With r2SCAN, we obtain for orthorhombic intermetallic LaAu5Ga3 [Cmcm, no. 63] a states at the Fermi level of 0.32 per eV per atom.
With r2SCAN, we obtain for triclinic Rb2U3O8(TeO3)2 [P-1, no. 2] a shear modulus of 19.0 GPa, a Young's modulus of 46.8 GPa, a Poisson ratio of 0.23, a density of 5.96 g/cm³, a hydrostatic bulk modulus of 22.1 GPa and a universal anisotropy index of 4.0.
Calculations on monoclinic intermetallic Ca6Pt3Ag [P21/m, no. 11] with r2SCAN yield a nearest neighbours (Ca–Pt) of 2.83 Å, a nearest neighbours (Pt–Ag) of 2.86 Å and a nearest neighbours (Pt–Pt) of 2.89 Å.
Calculations on cubic Ba2YbSeO6 [Fm-3m, no. 225] with HSE06 yield a calculated least direct gap of 1.98 eV.
With r²SCAN+rVV10, we obtain for triclinic C14H12Br2N8O4Pd [P-1, no. 2] a volume of 10.8 Å³/atom. In experiments on it, the volume is 11.47 Å³/atom (293 K, diffraction).
With r²SCAN+rVV10, we obtain for Th4SiPTe2 [P2/m] an interband ε2 (0.5 eV) of 34, an interband ε2 (0.75 eV) of 17, an interband ε2 (1 eV) of 14, an interband ε2 (1.25 eV) of 21, an interband ε2 (1.5 eV) of 14 and an interband ε2 (2 eV) of 5.5.
With r2SCAN, we obtain for hexagonal intermetallic BaAg6Al4 [P-6m2, no. 187] a mean Bader charge (Ba) of 1.22 e, a mean Bader charge (Ag) of -0.75 e and a mean Bader charge (Al) of 0.82 e.
Calculations on tetragonal intermetallic MgPd9Ga2 [P4/mmm, no. 123] with r2SCAN yield a shear modulus of 40.4 GPa, a Young's modulus of 112 GPa, a Poisson ratio of 0.39, a density of 10.5 g/cm³, a hydrostatic bulk modulus of 164 GPa and a universal anisotropy index of 2.4.
Calculations on monoclinic Al4(P2S6)3 [C2, no. 5] with r²SCAN+rVV10 yield an elastic constant (C44) of 7.3 GPa, an elastic constant (C55) of 8.3 GPa, an elastic constant (C66) of 47.3 GPa, an elastic constant (C15) of 1.7 GPa, an elastic constant (C25) of -1.8 GPa and an elastic constant (C35) of 0.2 GPa.
With r2SCAN, we obtain for tetragonal radium aluminum oxide (Ra3AlO5) [I4/mcm, no. 140] a resistivity times mean free path along worst axis of 90.7 ×10⁻¹⁶ Ω m² and a spin polarisation of current of -100 %.
Calculations on rhombohedral rubidium lithium strontium bromide (RbLiSr2Br6) [R3, no. 146] with r²SCAN+rVV10 yield a formation energy of -2.13 eV/atom.
Calculations on monoclinic Sc4SbAsSe2 [P2/m, no. 10] with r2SCAN yield a permittivity at 633 nm (ε1) of 5.7 and a permittivity at 633 nm (ε2) of 7.8.